Computed values

CuAlSiSe4 (space group I-4, #82) by HSE06+D3 → theoretical energy band gap 2.30 eV
BaRu2Ge2(001) surface (space group I4/mmm, #139) by PBE → E_vac − EF 1.69 eV
orthorhombic dibismuth triselenide by r²SCAN+rVV10 → E_f -0.43 eV atom⁻¹; vs measured: Bi2Se3 (R-3m): formation enthalpy = -139.6 kJ/mol (powder, 298 K, EMF of concentration cells)
Sc3Si2 (space group P4/mbm, #127) by r²SCAN → E_f -0.77 eV atom⁻¹
TiAl3-type HfGa3 by r²SCAN → E_f -0.41 eV atom⁻¹; vs measured: formation enthalpy = -169.6 kJ/mol, or -0.4394 eV/atom (298 K, direct synthesis calorimetry)
orthorhombic caesium calcium iodide by r²SCAN+rVV10 → volume 44.6 Å^3/atom
zinc-blende ZnSe (space group F-43m) by r²SCAN+rVV10 → total magnetic moment per atom 0.00 μB/atom
calcium in GaN by HSE06 level and multiphonon plus radiative capture, with detailed balance → peak temperature in deep level transient spectroscopy 321 K
GaP grown at 1000 °C (anion share 0.5) with Be at a doping level of 10^17 cm⁻³ by VASP (PBEsol) → log₁₀(p/cm⁻³) 16.98, acceptor ionisation energy 0.0392 eV, compensating charge density (log10 of the value in cm⁻³) 13.51, dopant supersaturation -1.37 eV
α-PbO2-type tin(IV) oxide, start: r²SCAN by G0W0@r²SCAN → smallest vertical quasi-particle gap at the G₀W₀ level with an r²SCAN reference 3.69 eV, lowest direct bandgap relative to the fundamental bandgap (one-shot GW from r2SCAN) 0.00 eV; vs measured: SnO2 (Pbcn): band gap = 3.74 eV (film, optical transmission)
AlAs–GaAs alloy (40% GaAs) doped with Zn to 10^18.93 cm⁻³ and grown at 750 °C at anion share 0.5 by VASP (PBEsol with hybrid band edges) → log₁₀(p/cm⁻³) 18.50, acceptor ionisation energy 0.0657 eV, dopant supersaturation -0.0543 eV
LaTiSbO6 (space group P312, #149) by r²SCAN+rVV10 → conduction-band density of states effective mass 1.24 m_e, electron effective mass in the lightest direction 0.87 m_e, heaviest principal electron mass 3.21 m_e, vertical energy gap from the conduction band edge to the next band up 0.82 eV, density of states effective mass of holes mdh 23.27 m_e, hole effective mass in the lightest direction 4.25 m_e
Ruddlesden-Popper dibarium stannate by r²SCAN+rVV10 → total magnetic moment per atom 0.00 μB/atom
C15 LaRu2 (space group Fd-3m), ion: H, by: interstitial by the learned potential PET-OMat (on structures that it relaxed and DFT didn't) → migration energy of interstitial hydrogen from a machine-learned potential 0.45 eV, 3D migration barrier of interstitial H (machine-learning potential) 0.45 eV
CdGa2SeS3 (space group P2, #3) by HSE06+D3 → volume 22.5 Å^3/atom
Pr2Co2B2Cl (space group I4/mmm, #139) by r²SCAN (remark: 4f moments left out) → total magnetic moment per atom 0.00 μB/atom
CuZrTe2(0001) surface (space group P3m1, #156), terminated at a different atomic plane by r²SCAN+rVV10 (remark: perhaps lowered by a distortion) → surface energy per unit area 0.22 J/m^2
Ge6XeO12 (space group I-43m, #217) by r²SCAN → total magnetic moment per atom 0.00 μB/atom
Ti2Be2C3 (space group R-3m) by r²SCAN → E_f -0.68 eV atom⁻¹
Hf2Ga3Bi (space group Cmcm, #63) by r²SCAN → total magnetic moment per atom 0.00 μB/atom
GaIn3Sb4 strained by −0.7% by PBEsol → mixing energy relative to the binary end members 10.3 meV atom⁻¹
Mg3AlP3 (space group P21/c) by r²SCAN → E_f -0.76 eV atom⁻¹
rhodium with successive overlayers of Co2, Re1 and Ag1 (strain +2.2%) by spin-polarised PBEsol → work function 4.82 eV, work of separation of the capping layer 6.46 J/m^2
GdIrSn (space group P-62m) by r²SCAN → volume 21.4 Å^3/atom